{"compound": "MgSc3O", "space_group": "Cmcm", "method": "SevenNet-0 (machine-learned potential)", "remark": "doubtful: it relaxed to a cell whose proportions differ from the given one's by over 8%", "Hill shear modulus [GPa]": 38.28, "Young's modulus (Voigt–Reuss–Hill average) [GPa]": 100.9, "energy difference ΔE with respect to the Pm-3m phase [meV/atom]": 97.58, "isotropic Poisson ratio (VRH)": 0.317, "vL (polycrystal) [km s⁻¹]": 6.636, "transverse acoustic velocity vT in polycrystalline form [km s⁻¹]": 3.433}
{"compound": "tin(II) oxalate", "space_group": "C2/c", "system": "-0.5% (001) biaxial strain", "method": "rev-vdW-DF2", "mean atomic volume [Å³/atom]": 13.4}
{"compound": "TaW4TiN6", "space_group": "P-6m2", "method": "PBEsol+DMFT", "computed energy band gap [eV]": 0.00}
{"compound": "Ca2NiAu3Ga4", "space_group": "P-4m2", "system": "ε_biax = +3.6% in the (100) plane, all other strains zero", "method": "PBEsol", "mean density of states in a window of roughly ±0.2 eV centred on EF [states/eV per atom]": 0.503, "average in-plane stress (tensile positive) [GPa]": 6.017}
{"compound": "TiRuSi", "space_group": "Pnma", "system": "[010] axis strained uniaxially by +1%", "method": "PBEsol", "energy difference ΔE with respect to the unstrained lattice [meV/atom]": 0.526, "σ (uniaxial, tension positive) [GPa]": 1.201}
{"compound": "TaIr7", "space_group": "Fm-3m", "method": "PET-MAD-S 1.6 (machine-learned potential)", "formation energy from the elements [eV/atom]": -0.32}
{"compound": "Zr6CuSn", "space_group": "Pm-3", "method": "PBEsol", "lowest zone-center optical phonon frequency (negative if imaginary) [cm^-1]": 105.9}
{"compound": "nitrogen", "space_group": "C2/m", "system": "under 1 GPa pressure", "method": "GLLB-SC", "computed lowest direct band-gap energy E_dir [eV]": 11.27, "measured": "N2 (Pa-3): optical gap = 8.5 eV (film, 6 K, VUV absorption)"}
{"compound": "Ni2CuTe6", "space_group": "C2/m", "method": "PBEsol+DMFT", "maximum long-time d-shell magnetic moment in the paramagnetic phase [Bohr magnetons]": 0.054, "maximum short-time (τ = 0) d-shell moment [Bohr magnetons]": 1.005, "quasiparticle mass renormalisation": 1.073}
{"compound": "Ru4Ag2CuNi5", "space_group": "Cm", "system": "Cm order with 22% unlike pairs", "method": "PBEsol", "mean atomic volume [Å³/atom]": 12.7}
{"compound": "Sb4Te3", "space_group": "R-3m", "system": "-1.5% uniaxial strain along [11-20]", "method": "r²SCAN", "mean strain normal to the load axis [%]": 0.736}
{"compound": "Pd8SeS", "space_group": "P-4", "system": "+1.6% uniaxial strain along [100], other dimensions held", "method": "r²SCAN", "computed energy band gap [eV]": 0.00}
{"compound": "Pb3SnTeSSe2", "space_group": "C2/m", "method": "MACE-MPA-0 (machine-learned potential)", "formation energy from the elements [eV/atom]": -0.47}
{"compound": "Hf3NbO8", "space_group": "P-4m2", "system": "ε_biax = -2.25% in the (001) plane, all other strains zero", "method": "MS2", "remark": "doubtful: the average over energy may be far from the value at the Fermi level itself, and can even change the other way", "mean density of states in a window of roughly ±0.4 eV centred on EF [states/eV per atom]": 0.328}
{"compound": "NaZnBi", "space_group": "P4/nmm", "method": "r²SCAN", "mean density of states in a window of roughly ±0.2 eV centred on EF [states/eV per atom]": 0.108}
{"compound": "Mg4IrNiIn2", "space_group": "P-6m2", "method": "MACE-MPA-0 (machine-learned potential)", "elastic stiffness c44 [GPa]": 27.91, "isotropic Poisson ratio (VRH)": 0.320, "vL (polycrystal) [km s⁻¹]": 4.115, "transverse acoustic velocity vT in polycrystalline form [km s⁻¹]": 2.119, "θD from elastic constants [K]": 262.7}